At the rVV10 level, MoPt₂S₆ [C2/m, #12] shows a net magnetization of 0.20 μ_B/atom.
According to B3LYP, K2ZnGeCl6 [R3] (+1.5% biaxial strain in the (10-10) plane) has an average volume per atom of 36.2 Å^3/atom.
At the r2SCAN level, Cu₄Cd₂SiGeS₈ [Pm, #6] shows an average volume per atom of 19.5 Å^3/atom.
At the PET-OMAD-S (machine-learned potential) level, SrAgCuZn [R3m, #160] shows a formation enthalpy of -0.14 eV atom⁻¹.
At the LDA level, MgTaNi₂ [Fm3̄m, #225] shows an average volume per atom of 13.2 Å^3/atom.
According to r2SCAN, Li₂CdSiSe₃Te [Cm, #8] has a one-third of the trace of the high-frequency dielectric tensor of 5.545 and a directionally averaged long-wavelength refractive index of 2.355.
At the rigid-ion Morse (force field) level, MgGeO₃ [R32, #155] shows an isotropic shear modulus μ (Hill approximation) of 96.65 GPa, a modulus of elasticity (Hill average) of 249.2 GPa, an elastic stiffness coefficient c11 of 326.8 GPa, an elastic stiffness coefficient c12 of 139.2 GPa, an elastic stiffness coefficient c13 of 110.9 GPa and an elastic stiffness coefficient c33 of 401.6 GPa.
According to r2SCAN, LiScNiSi [F4̄3m, #216] has a formation enthalpy of -0.67 eV atom⁻¹.
At the LDA level, Ag₂InGaBr₄I₄ [P1, #1] (remark: doubtful: it includes the strain energy of another functional's geometry) shows a formation enthalpy of -0.77 eV atom⁻¹.
At the r2SCAN+SOC level, MgCd₂Be₂Te₅ [I4̄m2, #119] shows an average volume per atom of 29.5 Å^3/atom.
According to r2SCAN+D4, AgAuZnCl₄ [I4̄, #82] has a formation enthalpy of -0.76 eV atom⁻¹.
According to PBEsol, BaZnOSe [P3m1, #156] has an average volume per atom of 22.3 Å^3/atom.
According to HSEsol+SOC, Ca₃GeO [Imma, #74] has a theoretical lowest direct band-gap energy E_dir of 0.469 eV. Measurements on it find a band gap of 0.8 eV (powder, diffuse reflectance).
According to r2SCAN+SOC, BeZn4Se3Te2 [Imm2] (-1% uniaxial strain along [010]) has an energy difference ΔE with respect to the unstrained lattice of 0.632 meV/atom and a uniaxial stress (+ tensile, − compressive) of -0.854 GPa.
At the TASK level, Sc₂AlN₃ [P3̄m1, #164] (-1.5% biaxial strain in the (0001) plane) shows a theoretical lowest direct band-gap energy E_dir of 2.594 eV.
According to HSEsol, Zr₂AlSi₂ [Immm, #71] has a near-Fermi-level density of states (DOS, window half-width ≈ 0.2 eV) of 0.351 states/eV per atom.
According to PBEsol, CaMg₇O₈ [P3m1, #156] has a formation enthalpy of -2.66 eV atom⁻¹.
According to PBEsol, AgCuAl [P6̄m2, #187] has a near-Fermi-level density of states (DOS, window half-width ≈ 0.2 eV) of 0.191 states/eV per atom, an average v_F of 11.79 10⁵ m/s, an isotropic shear modulus μ (Hill approximation) of 48.43 GPa, a modulus of elasticity (Hill average) of 128.5 GPa, an elastic stiffness coefficient c11 of 217.9 GPa and an elastic stiffness coefficient c12 of 100.9 GPa.
According to PBEsol, YMoGe [P4/nmm, #129] (on the lattice of YTaGe) has a near-Fermi-level density of states (DOS, window half-width ≈ 0.2 eV) of 0.967 states/eV per atom, a spin polarization near the Fermi level of -12.07 % and a maximum site-projected spin moment of 0.058 Bohr magnetons.
According to HSE06, HfMoSn [I4/mmm] (remark: without LO-TO splitting) has a maximum zone-center phonon frequency (no LO-TO splitting) of 241 cm-1.
According to PBEsol, Ba2Cu3AgO4 [C2/m] (-2% uniaxial strain along [010]) has a theoretical lowest direct band-gap energy E_dir of 1.519 eV.
According to PBEsol+SOC, Ga₃AlP₄ [P4̄3m, #215] has a theoretical lowest direct band-gap energy E_dir of 1.488 eV.
According to PBEsol, Be₅STe₄ [R3m, #160] (+2% biaxial strain in the (10-10) plane, other dimensions held) (remark: without LO-TO splitting) has a maximum zone-center phonon frequency (no LO-TO splitting) of 564 cm-1.
At the SevenNet-l3i5 (machine-learned potential) level, PrSeF [P4/nmm, #129] shows an isotropic shear modulus μ (Hill approximation) of 38.28 GPa, a modulus of elasticity (Hill average) of 100.7 GPa, an elastic stiffness coefficient c11 of 146.3 GPa, an elastic stiffness coefficient c12 of 71.29 GPa, an elastic stiffness coefficient c13 of 69.29 GPa and an elastic stiffness coefficient c33 of 112.9 GPa.
At the rVV10 level, HfZrTiS₆ [Cm, #8] (+1.2% uniaxial strain along [010]) shows a theoretical electronic band gap of 0.41 eV.
At the PBEsol level, Na₂CdSiSe₄ [I4̄, #82] shows a direction-averaged hole mass m_h (harmonic mean) of 1.051 m_e, an isotropic shear modulus μ (Hill approximation) of 6.32 GPa, a modulus of elasticity (Hill average) of 17.54 GPa, an elastic stiffness coefficient c11 of 51.90 GPa and an elastic stiffness coefficient c12 of 23.76 GPa.
At the r2SCAN level, Ge3As4 [I-43d] shows a formation enthalpy of 0.17 eV atom⁻¹.
According to rVV10, Ti₄SSe₇ [P3m1, #156] has an average volume per atom of 22.1 Å^3/atom.
At the PET-OMAD-S (machine-learned potential) level, Li₂O [P4₂/mnm, #136] (+3% biaxial strain in the (001) plane, other dimensions held) shows an energy difference ΔE with respect to the unstrained lattice of 7.270 meV/atom and a mean biaxial stress (tension positive) of 3.921 GPa.
At the HSE06 level, scheelite-type CaMoO₄ [I4₁/a, #88] (+3% uniaxial strain along [110], other dimensions held) shows an average nearest-neighbour interatomic distance of 1.880 Å, a shortest Mo nearest-neighbour distance of 1.764 Å and a maximum first-shell bond length around molybdenum of 1.765 Å.
According to PET-MAD-S 1.6 (machine-learned potential), AgIn2GaF6 [P-3m1] (remark: without LO-TO splitting) has a maximum zone-center phonon frequency (no LO-TO splitting) of 503 cm-1.
According to r2SCAN, TiTaMo3 [Fmm2] has a near-Fermi-level density of states (DOS, window half-width ≈ 0.4 eV) of 0.852 states/eV per atom.